Calculated properties

## Mg3RhGa2 [Immm]
HSEsol results
remark: doubtful: it relaxed to a cell whose proportions differ from the given one's by over 8%
B0: 74 GPa

## intermetallic PtZn2Ga [P63/mmc]
HSE06 results
electronic density of states near the Fermi level (within about 0.2 eV): 0.188 states/eV per atom

## Au7Pt [Fm-3m]
BEEF-vdW results
electronic density of states near the Fermi level (within about 0.2 eV): 0.288 states/eV per atom

## ZnSbP [P3m1]
r²SCAN+rVV10 results
min. optical phonon freq. at Γ (imag. as negative): 75.59 cm-1

## tungsten boride W3B2 [P4/mbm]
r²SCAN+SOC results
average volume per atom: 11.5 Å3/atom

## strontium platinum phosphide SrPtP2 [P2/m]
r2SCAN results
remark: without LO-TO splitting
highest phonon wavenumber at q = 0 (without LO–TO splitting): 398 cm-1

## CsRbCdZnF6 [F-43m]
PBEsol results
polycrystalline shear wave velocity: 2.378 km/s
Debye temperature from elastic constants: 315.8 K

## Mg6SSe2Te3 [Pm], -1.2% biaxial strain in the (100) plane
LDA results
strain energy: 1.569 meV/atom
mean in-plane stress (negative in compression): -0.737 GPa

## B2NP [I-42d]
HSE06 results
calculated minimum direct band gap: 3.350 eV

## NiB (nickel monoboride) [I41/amd]
optB88-vdW results
average volume per atom: 8.1 Å3/atom
experimental value: NiB (Cmcm): volume 8.02 Å³/atom (diffraction)

## MgInGaO4 [R3m], -3% biaxial strain in the (0001) plane
SevenNet-l3i5 (machine-learned potential) results
strain energy: 17.47 meV/atom
mean in-plane stress (negative in compression): -8.139 GPa

## cesium zinc fluoride Cs2ZnF5 [P4/mmm], +2% biaxial strain in the (001) plane
LDA results
remark: without LO-TO splitting
highest phonon wavenumber at q = 0 (without LO–TO splitting): 458 cm-1

## silver titanium telluride Ag4TiTe4 [I-42m]
B3LYP+SOC results
calculated E_gap: 1.85 eV

## intermetallic CaAgGa3 [I-4m2], on the lattice of CaMgGa3
r²SCAN+SOC results
electronic density of states near the Fermi level (within about 0.2 eV): 0.335 states/eV per atom

## neodymium osmium aluminum boride NdOs2Al2B [P4/mmm]
PET-OMat-S (machine-learned potential) results
B0: 149 GPa

## CdGeIn4O8 [R3m]
PBEsol results
average volume per atom: 13.8 Å3/atom

## GeAl2ZrO6 [P-3m1]
MACE-MPA-0 (machine-learned potential) results
remark: doubtful: it relaxed to a cell whose proportions differ from the given one's by over 8%
second-order elastic constant C44: 90.93 GPa
polycrystalline Poisson's ratio ν (Hill average): 0.327
longitudinal sound velocity vl (polycrystalline): 7.158 km/s
polycrystalline shear wave velocity: 3.630 km/s
Debye temperature from elastic constants: 543.8 K

## TaVPt6 [Cmmm], +1.6% biaxial strain in the (001) plane
r2SCAN results
calculated E_gap: 0.00 eV

## scandium indium nitride ScIn2N3 [P-3m1]
r2SCAN results
ΔEf: -0.69 eV atom⁻¹

## Ti3FeRh2 [P4/mmm]
PET-OMat-S (machine-learned potential) results
min. optical phonon freq. at Γ (imag. as negative): 64.14 cm-1

## intermetallic Au2Ag3 [R-3m]
HSE12s results
average volume per atom: 17.7 Å3/atom

## intermetallic MgLaCu2 [Fm-3m]
optB88-vdW results
calculated E_gap: 0.00 eV

## LaNiAl4Ge2 [R-3m], -2% biaxial strain in the (0001) plane
r2SCAN results
out-of-plane strain ε⊥ for the (0001) orientation: 1.120 %

## niobium titanium silicide NbTiSi [I4/mmm], on the lattice of ZrTiSi
optB88-vdW results
calculated E_gap: 0.00 eV

## CdBe4S2Se3 [R3m]
HSE06 results
calculated E_gap: 3.15 eV

## InGa4As2Sb3 [R3m], -1.5% uniaxial strain along [0001]
PET-OMat-S (machine-learned potential) results
min. optical phonon freq. at Γ (imag. as negative): 30.50 cm-1

## alpha-rhombohedral elemental boron, at 5 GPa
DD-RSH-CAM results
calculated minimum direct band gap: 2.395 eV
experimental value: B (amorphous): smallest direct gap 1.38 eV (film, from spectral dependence of imaginary permittivity, optical constants)

## intermetallic MnWV4 [I-4m2]
WC results
electronic density of states near the Fermi level (within about 0.4 eV): 0.921 states/eV per atom
spin polarization ratio near the Fermi energy: 37.43 %
maximum site-projected spin moment: 2.729 μ_B

## glaserite-type K3LuV2O8
r2SCAN results
min. optical phonon freq. at Γ (imag. as negative): 34.82 cm-1
⟨ε∞⟩: 3.226
n∞ (orientational average): 1.796
optical birefringence (extraordinary minus ordinary): -0.017

## 4H-carborundum, +2.4% uniaxial strain along [11-20]
PET-OMAD-S+D3(BJ) (machine-learned potential) results
average volume per atom: 10.3 Å3/atom
experimental value: unstrained SiC (27-layer polytype, R3m): volume 10.34 Å³/atom (diffraction)

## L10 MnRh [P4/mmm]
r²SCAN+rVV10 results
average volume per atom: 13.7 Å3/atom
experimental value: volume 13.75 Å³/atom (diffraction)

## ScTiN [P-6m2]
HISS+SOC results
average volume per atom: 13.7 Å3/atom